Volume: theory against experiment

### C5H8O5Zn (P21/c)
| source | value | notes |
|---|---|---|
| r2SCAN+rVV10 | 8.74 Å³/atom | calculated |
| experiment | 9.11 Å³/atom | 294 K, diffraction |

### AgCO2 (P21/c)
| source | value | notes |
|---|---|---|
| r2SCAN+rVV10 | 11.63 Å³/atom | calculated |
| r2SCAN meta-GGA | 12.16 Å³/atom | calculated |
| r2SCAN+D4 | 11.8 Å³/atom | calculated |
| experiment | 12.44 Å³/atom | 300 K, diffraction |

### LuRu2Si2 (I4/mmm)
| source | value | notes |
|---|---|---|
| DFT (PBEsol) | 15.91 Å³/atom | calculated |
| DFT (PBE) | 16.38 Å³/atom | calculated |
| SevenNet-0 (machine-learned potential) | 16.42 Å³/atom | calculated |
| DFT-LDA | 15.56 Å³/atom | calculated |
| r2SCAN meta-GGA | 16.12 Å³/atom | calculated |
| experiment | 16.06 Å³/atom | diffraction |
| experiment | 16.11 Å³/atom | diffraction |

### TlH2PO3 (Pna21)
| source | value | notes |
|---|---|---|
| r2SCAN meta-GGA | 14.44 Å³/atom | calculated |
| experiment | 14.14 Å³/atom | 150 K, diffraction |